Simulation summary

According to PBE, the (0001) face of α-Ti (P6₃/mmc) (16.2 Å film) has a workfunction of 4.42 eV. In experiments on the (0001) surface of Ti (P63/mmc), the work function is 4.6 eV ((0001) face).